{"formula": "rock-salt EuTe", "sg": "Fm-3m", "xc": "revPBE", "incompressibility [GPa]": 30, "observed": "bulk modulus 35.7 GPa (77.6 K)"}
{"formula": "CdI2-type MgI2", "sg": "P-3m1", "xc": "r²SCANh", "mean atomic volume [Å³ per atom]": 36.2, "observed": "volume 34.18 Å³/atom (150 K, diffraction)"}
{"formula": "orthorhombic Ta3N5", "xc": "r²SCAN0", "mean atomic volume [Å³ per atom]": 12.6, "observed": "volume 12.73 Å³/atom (diffraction)"}
{"formula": "DyNiSb", "sg": "F-43m", "case": "on the r2SCAN structure", "xc": "HISS", "remark": "4f levels left out", "calculated smallest direct gap [eV]": 1.64}
{"formula": "β-SrCN2", "sg": "R-3m", "xc": "DFT-HSE06", "E_f [eV atom⁻¹]": -0.86, "observed": "SrCN2 (phase not stated): formation enthalpy -0.786 eV/atom (298 K)"}
{"formula": "K2Mg(CO3)2", "sg": "R-3m", "xc": "DFT-PBE", "E_f [eV atom⁻¹]": -1.89}
{"formula": "cubic AlN", "sg": "F-43m", "xc": "B3LYP", "unit cell dimension a [Å]": 4.385, "observed": "a = 4.38 Å (zincblende, 298 K)"}
{"formula": "LiYF4", "sg": "I41/a", "xc": "DFT-r2SCAN", "mean atomic volume [Å³ per atom]": 11.9, "observed": "volume 11.93 Å³/atom (diffraction)"}
{"formula": "monoclinic CuBa2TeO6", "sg": "C2/m", "xc": "HSEsol", "mean atomic volume [Å³ per atom]": 13.7, "observed": "CuBa2TeO6 (I4/m): volume 13.50 Å³/atom (diffraction)"}
{"formula": "monoclinic In2BaO4", "sg": "P2_1/c", "case": "geometry optimized with r2SCAN", "xc": "G₀W₀@HSE06", "calculated band gap [eV]": 3.49, "observed": "band gap 2.8 eV (monoclinic, powder, diffuse reflectance)"}
{"formula": "cubic Ni3MgC", "sg": "Pm-3m", "xc": "DFT-PBE", "m_spin(Ni) [μ_B]": 0.00}
{"formula": "Na2Zn3(SeO3)4", "sg": "C2/c", "xc": "DFT-r2SCAN", "E_f [eV atom⁻¹]": -1.31}